First-principles data

Within HSE06 hybrid DFT, Cd4HgSe2Te3 (space group R3m) (at 1 GPa) is found to have a volume per atom of 32.1 Å3/atom.

TiNbSn2As2 (space group P4mm) was studied in PET-OMAD-S (machine-learned potential), where its volume per atom equals 19.4 Å3/atom.

A15 W (uniaxial strain ε = -1.5% along [110]) was studied in GGA-PBEsol, where its volume per atom equals 15.9 Å3/atom. As measured, unstrained W (Pm-3n) has a volume of 16.42 Å³/atom (diffraction).

Mg2P2Sr (space group I4/mmm, no. 139) was studied in HSE06 hybrid DFT, where its volume per atom equals 22.5 Å3/atom.

Within HSE06 hybrid DFT, Sr3Sc3Ge2NbO14 (space group P321) is found to have a volume per atom of 14.3 Å3/atom.

Ag3BiO4 (space group Amm2, no. 38) was studied in MACE-MPA-0 (machine-learned potential), where its volume per atom equals 16.3 Å3/atom.

Within r2SCAN meta-GGA, CaHfLa2O6 (space group P-6m2, no. 187) is found to have a volume per atom of 16.1 Å3/atom.

ordered Hf1.5Zr3Ti1.5FeSe2 (space group P31m, no. 157) (pressure: 6 GPa) was studied in CHGNet 0.3.0 (machine-learned potential), where its volume per atom equals 17.8 Å3/atom.

CoNiPd2Si4 (space group Pm, no. 6) was studied in SevenNet-l3i5 (machine-learned potential), where its volume per atom equals 13.6 Å3/atom.

IrO4Pb2 (space group I4/mmm, no. 139) was studied in DFT-LDA, where its volume per atom equals 13.8 Å3/atom.

Hf2Si4TaV (space group Pmm2, no. 25) was studied in GGA-PBEsol, where its volume per atom equals 15.5 Å3/atom.

Within DFT-LDA, AsS3Si (space group C2/m, no. 12) is found to have a volume per atom of 21.0 Å3/atom.